Computed values

SnCdP2 (P3m1), uniaxial [11-20] strain of +1.5%
functional: revTPSS
computed energy gap: 0.00 eV
measured: unstrained SnCdP2 (chalcopyrite, I-42d): band gap = 1.17 eV (direct, lowest interband transition A)

IrMoWO9 (P4mm), external pressure of 12 GPa
functional: rSCAN
computed energy gap: 0.00 eV

La4Y2O9 (C2/m), -0.75% biaxial strain in the (100) plane
functional: PBEsol
directional harmonic mean hole mass ⟨1/mh*⟩⁻¹: 1.607 m_0
energy relative to the unstrained structure: 0.959 meV per atom
average in-plane normal stress (+ tensile, − compressive): -1.346 GPa

BAs (F-43m), keeping the BP lattice
functional: HSEsol
computed energy gap: 1.63 eV
measured: unstrained BAs (cubic, F-43m): band gap = 1.81 eV

LaLi4Rb (P6/mmm)
functional: LDA
volume: 33.0 Å3/atom

rutile TiO2, (001)-plane biaxial strain: -0.5%
functional: PBEsol
volume: 10.3 Å3/atom
measured: unstrained TiO2 (P42/mnm): volume = 10.41 Å³/atom (diffraction)

GdFeO3-type VLaO3, (001)-plane biaxial strain: -0.5%
functional: SevenNet-0 (machine-learned potential)
volume: 12.6 Å3/atom
measured: unstrained VLaO3 (Pnma): volume = 12.11 Å³/atom (diffraction)

1T'-MoTe2, biaxially strained by +4.5% in the (001) plane, cell otherwise fixed
functional: LDA
density of states within about 0.4 eV of the Fermi energy: 0.450 states/eV per atom